First-principles data

monoclinic Rb2AgCl7 in C2/m, monoclinic, (010) face, 10.3 Å slab / r2SCAN+D3(BJ)-ATM / surface energy: 0.21 J/m2
cubic HfNbMnCo in F-43m, cubic / PBEsol+DMFT / largest lasting moment of a d shell in the paramagnet: 0.679 μB / largest instantaneous moment of a d shell: 1.849 μB / mass enhancement of the quasiparticles: 1.949
monoclinic BaAgAsTe3 in P21/m, monoclinic, (110) face, 3.9 Å slab / rev-vdW-DF2 / electron affinity: 3.70 eV
cubic Y4Si3 in I-43d, cubic, neutral V_{Y}, 28-site supercell, μ_Si at the Si-rich limit / DFT (r2SCAN) / defect formation energy: 2.53 eV
Ba2SrCa in F-43m, Sc substituting for Ca, 1 in 8 / vdW-DF3-opt2 / density of states within about 0.4 eV of the Fermi level: 1.523 states/eV per atom
hexagonal AuCu6Sn5 in P-6m2, hexagonal, Mn_{Cu} (site 1 of 3), 1 of 18 replaced / MACE-MPA-0 (machine-learned potential) / substitution energy: 0.36 eV
cubic HoIn3 in Pm-3m, cubic / DFT-PBEsol / lattice constant a: 4.560 Å / density: 8.919 g/cm³ / mean distance to the nearest neighbour: 3.225 Å / shortest distance between two atoms: 3.225 Å; vs experiment: a = 4.573 Å (diffraction)
ScBi2SbSe6 in Cm / DFT (r2SCAN) (remark: doubtful: it includes the strain energy of another functional's geometry) / energy of formation: -0.76 eV/atom
trigonal RbK2I3 in P-3m1, trigonal, neutral V_{I} (next to 3 K and 3 Rb), 24-atom supercell, referenced to the pure elements / DFT (LDA) / defect formation energy: 4.00 eV
GdP, (001) film, about 8 Å thick, with La for the outermost Gd / hybrid DFT (HSE06) / largest spin moment on one atom: 6.883 μB
tetragonal Ta2Co2Al in P4/mbm, tetragonal, (100) face, 13.6 Å slab / OFR2 / theoretical band gap: 0.00 eV
tetragonal Zr2N in I41/amd, tetragonal, (001) face, 7.1 Å slab / DFT (r2SCAN) / surface energy: 1.80 J/m2